Calculated properties

Zr2Al (space group Amm2, No. 38) was studied in BEEF-vdW, where its calculated band gap Eg equals 0.00 eV. Experimentally, Zr2Al (phase not stated) has a band gap of 0 eV (metallic, no gap).
Within DFT-r2SCAN, rhombohedral barium bismuthate (biaxially strained by +2.25% in the (11-20) plane, cell otherwise fixed) (remark: doubtful: the cells may differ in a second way, such as a distortion that only some of them made, so their differences needn't come from the stated change) is found to have a calculated band gap Eg of 0.30 eV.
Within HSE06+D3(BJ), ZnGa2SnO6 (space group P-3m1, No. 164) is found to have a calculated band gap Eg of 1.26 eV.
NbPd2Al (space group P4/mmm, No. 123) (under 6 GPa pressure) was studied in v2-sregTM, where its calculated band gap Eg equals 0.00 eV.
Cs2SnCl2I2 (space group I4/mmm, No. 139) was studied in DFT-PBEsol, where its calculated band gap Eg equals 1.32 eV. In experiments on it, the optical gap is 2.62 eV.
cubic perovskite potassium zinc fluoride (under 10 GPa pressure) was studied in HISS, where its calculated band gap Eg equals 7.78 eV.
Within DFT-PBEsol, BaZn2Sn (space group R-3m, No. 166) is found to have a calculated band gap Eg of 0.00 eV.
Within DFT-HSE06, CoGaS (space group Pmn21, No. 31) (remark: doubtful) is found to have a calculated band gap Eg of 0.45 eV.
Within MS-PBEl, Co2N (space group Pnnm) (+3.6% shear strain between [001] and [100]) is found to have a calculated band gap Eg of 0.00 eV.
Within DFT-HSE06, Ge6MoWCo4 (space group I4/mmm) is found to have a calculated band gap Eg of 0.00 eV.
Within PBEsol+D3(BJ), AgAlO2 (space group P63/mmc) is found to have a calculated band gap Eg of 1.61 eV. In experiments on AgAlO2 (orthorhombic β, Pna21), the band gap is 2.95 eV.
Within DFT-HSE06, TiMo2Si2C5 (space group R3m) (-1% biaxial strain in the (0001) plane) is found to have a calculated band gap Eg of 0.00 eV.
Within HSE06+D3(BJ), Ag2TeF6 (space group R-3, No. 148) is found to have a calculated band gap Eg of 4.30 eV.
Within DFT-HSE06, SrMg2Al2 (space group I4/mmm, No. 139) (at the lattice parameters of SrMg2In2) is found to have a calculated band gap Eg of 0.00 eV.
Within HSE06+D3(BJ), SrThBr6 (space group C2/m, No. 12) is found to have a calculated band gap Eg of 4.96 eV.
Within DFT-HSE06, Cu3Al (space group Pmm2) is found to have a calculated band gap Eg of 0.00 eV.
MgCdO2 (space group C2/c, No. 15) was studied in DD-RSH-CAM, where its calculated band gap Eg equals 3.27 eV.
La3Y2LuSb3Bi3 (space group Cm, No. 8) was studied in TM, where its calculated band gap Eg equals 0.00 eV.
B2NP (space group Pmc21, No. 26) (under biaxial strain of -1.2% in the (100) plane) was studied in DD-r²SCANH, where its calculated band gap Eg equals 1.73 eV.
Within mBJ, rock-salt calcium oxide (space group Fm-3m, No. 225) (under biaxial strain of +2% in the (110) plane) is found to have a calculated band gap Eg of 5.18 eV. Experimentally, unstrained CaO (Fm-3m) has a band gap of 6.9 eV (direct, from optical data).
β-gallium oxide was studied in vdW-DF-cx+U, where its calculated band gap Eg equals 2.31 eV. When it is measured, the band gap is 5.0 eV (β).
hexagonal-diamond Ge (space group P63/mmc) (started as lonsdaleite) was studied in GFN1-xTB (tight binding), where its calculated band gap Eg equals 0.00 eV.
Within B1WC, molybdenum trioxide (space group P63, No. 173) (under biaxial strain of +2.4% in the (10-10) plane) is found to have a calculated band gap Eg of 3.55 eV. Experimentally, unstrained MoO3 (orthorhombic alpha-MoO3, Pnma) has a band gap of 3.2 eV.
Mg2Cd2HgSeTe4 (space group Cm, No. 8) (biaxially strained by -3% in the (010) plane, cell otherwise fixed) was studied in DFT-HSE06, where its calculated band gap Eg equals 1.70 eV.
Within DFT-HSE06, MgCdSi2Sb3P (space group P1, No. 1) is found to have a calculated band gap Eg of 1.34 eV.
Within DFT-HSE06, LaCoCd5 (space group P4/mmm, No. 123) (at the lattice parameters of LaCoIn5) is found to have a calculated band gap Eg of 0.00 eV.
Within AM05, Nb4Ti3Mo2 (space group P-3m1, No. 164) is found to have a calculated band gap Eg of 0.00 eV.
AgLiZnTe2 (space group P3m1, No. 156) (at the lattice parameters of NaLiZnTe2) was studied in CAM-B3LYP, where its calculated band gap Eg equals 3.76 eV.
Sc3Bi2Se (space group C2/m, No. 12) was studied in DFT-HSE06, where its calculated band gap Eg equals 0.00 eV.
LiScCu4 (space group F-43m, No. 216) was studied in DFT-HSE06, where its calculated band gap Eg equals 0.00 eV.
Within PBE0-1/3, K2Rb2SeSO6 (space group P3m1) is found to have a calculated band gap Eg of 7.16 eV.
In3AlO6 (space group P-6m2, No. 187) was studied in DFT-HSE06, where its calculated band gap Eg equals 2.78 eV.